Simulation summary

| Compound | Space group | System | measured | Theory | Remark | Magnetic moment [Bohr magnetons per atom] |
|---|---|---|---|---|---|---|
| SnTe4V | P2/m | - | - | rVV10 | - | 0.00 |
| CoF6NaV | P321 | - | - | r2SCAN | - | 0.11 |
| NiFe | Pm-3m | - | Fe0.5Ni0.5 (alloy, Fm-3m): saturation moment per atom 1.65 μB (magnetisation) | PBE | - | 1.74 |
| CoFe2MnNi8 | Pmm2 | - | - | LDA | - | 1.29 |
| FeKLaO6Ta | F-43m | - | - | PBE | - | 0.10 |
| LaMnRuSi2 | I-4m2 | [100] axis strained by +3%, remaining dimensions unchanged | - | LDA | - | 0.46 |
| CrLi2Te2 | P-4m2 | - | - | rSCAN | - | 0.80 |
| Ba2F2FeGaO4 | I4/mmm | - | - | LDA | - | 0.43 |
| Co2LiO4 | Imma | - | - | PBE+U | not the ground state | 0.71 |
| B2Fe5Si | I4/mcm | -0.8% biaxial strain parallel to (001) | unstrained B2Fe5Si (tetragonal Cr5B3 type, I4/mcm): saturation moment per atom 1.133 μB (ceramic, 5 K, SQUID magnetometry) | LDA | - | 1.01 |
| ZrMnSi2 | Pmn21 | - | - | PBEsol | - | 0.25 |
| NiW | R-3m | at the lattice parameters of NiFe | - | MS2 | - | 0.00 |